Calculated properties

With r²SCAN+rVV10, we obtain for PuCa$_{2}$BaCl$_{8}$ (space group P2/m) a volume of 30 Å3/atom.

With r²SCAN+rVV10, we obtain for C$_{12}$H$_{18}$NiO$_{4}$ (space group P$\bar{1}$) a volume of 8 Å3/atom. When it is measured, the volume is 9.21 Å³/atom (293 K, diffraction).

With r2SCAN, we obtain for Pt$_{2}$LaSbAs (space group P4/nmm) a volume of 21 Å3/atom.

With r²SCAN+rVV10, we obtain for Rb2AsH (space group Cmcm) a volume of 35 Å3/atom.

With r2SCAN, we obtain for Nb3IrPt2 (space group P4/mmm) a volume of 16 Å3/atom.

With r2SCAN, we obtain for PdNi$_{2}$Si$_{4}$ (space group R$\bar{3}$m) a volume of 14 Å3/atom.

Calculations on Na$_{2}$NiSe$_{2}$O$_{8}$ (space group P$\bar{1}$) with r²SCAN+U yield a volume of 13 Å3/atom.

With r2SCAN, we obtain for V2Rh6Pt (space group C2/m) a volume of 14 Å3/atom.

With r2SCAN, we obtain for Ti5Ru6Ga (space group Immm) a volume of 14 Å3/atom.

Calculations on AlTaNi$_{2}$ (space group P6$_{3}$/mmc) with r2SCAN yield a volume of 13 Å3/atom.

With r2SCAN, we obtain for RhY$_{2}$Se (space group Cmcm) a volume of 23 Å3/atom.

With r2SCAN, we obtain for PtTa$_{2}$ (space group Fmmm) a volume of 17 Å3/atom.

Calculations on Al$_{7}$Au$_{3}$Tb (space group R$\bar{3}$c) with r2SCAN yield a volume of 18 Å3/atom. Measurements on Al7Au3Tb (R-3c) find a volume of 17.75 Å³/atom (diffraction).

Calculations on HfTb$_{2}$S$_{5}$ (space group Pnma) with r2SCAN yield a volume of 20 Å3/atom.

Calculations on GaCu$_{2}$Pt$_{3}$ (space group Cmmm) with r2SCAN yield a volume of 14 Å3/atom.

With r2SCAN, we obtain for Ba4Sr4Ca5 (space group I4/m) a volume of 54 Å3/atom.

Calculations on C8H14K2O12 (space group P21/c) with r²SCAN+rVV10 yield a volume of 10 Å3/atom.

With r2SCAN, we obtain for Ga$_{2}$Zn$_{2}$Sr (space group I4/mmm) a volume of 20 Å3/atom.

Calculations on SnNi$_{9}$Sb$_{2}$ (space group P4/mmm) with r2SCAN yield a volume of 13 Å3/atom.

With r²SCAN+rVV10, we obtain for C$_{15}$H$_{11}$N$_{3}$O$_{3}$ (space group P$\bar{1}$) a volume of 9 Å3/atom.

Calculations on C$_{17}$H$_{19}$ClN$_{2}$Ti (space group P$\bar{1}$) with r²SCAN+rVV10 yield a volume of 10 Å3/atom.

With r²SCAN+rVV10, we obtain for SrPtCl6 (space group C2/c) a volume of 25 Å3/atom.

Calculations on AlCu$_{6}$Sc (space group Pm$\bar{3}$) with r2SCAN yield a volume of 13 Å3/atom.

Calculations on AuPdAg$_{2}$I$_{6}$ (space group P$\bar{1}$) with r²SCAN+rVV10 yield a volume of 32 Å3/atom.

Calculations on ULiRb$_{2}$Cl$_{6}$ (space group Fm$\bar{3}$m) with r²SCAN+U yield a volume of 30 Å3/atom.

With r²SCAN+rVV10, we obtain for CuC$_{10}$N$_{2}$H$_{6}$Br$_{6}$ (space group P$\bar{1}$) a volume of 16 Å3/atom. Experiment gives CuC10N2H6Br6 (P-1) a volume of 16.30 Å³/atom (295 K, diffraction).

With r2SCAN, we obtain for BiPd$_{3}$ (space group Pmmn) a volume of 17 Å3/atom.

Calculations on RhNi$_{3}$Mg$_{2}$ (space group R$\bar{3}$m) with r2SCAN yield a volume of 14 Å3/atom.

With r²SCAN+rVV10, we obtain for Rb2KAsBr6 (space group Fm-3m) a volume of 36 Å3/atom.

With r²SCAN+U, we obtain for Rh$_{4}$Cu$_{3}$BaO$_{12}$ (space group Im$\bar{3}$) a volume of 11 Å3/atom.

With r2SCAN, we obtain for Pb$_{2}$Mg$_{2}$NaCs$_{3}$ (space group Pm) a volume of 46 Å3/atom.

With r²SCAN+U, we obtain for CrCuKF$_{6}$ (space group P2$_{1}$/c) a volume of 13 Å3/atom. When it is measured, the volume is 13.50 Å³/atom (diffraction).